First-principles data

Calculations on indium arsenide (InAs) with HSE03 yield a calculated band gap of 0.29 eV. As measured, it has a band gap of 0.36 eV. With PBEsol, we obtain for PtSnS [P213] (+3.38% shear strain between [110] and [001]) a calculated band gap of 0.55 eV.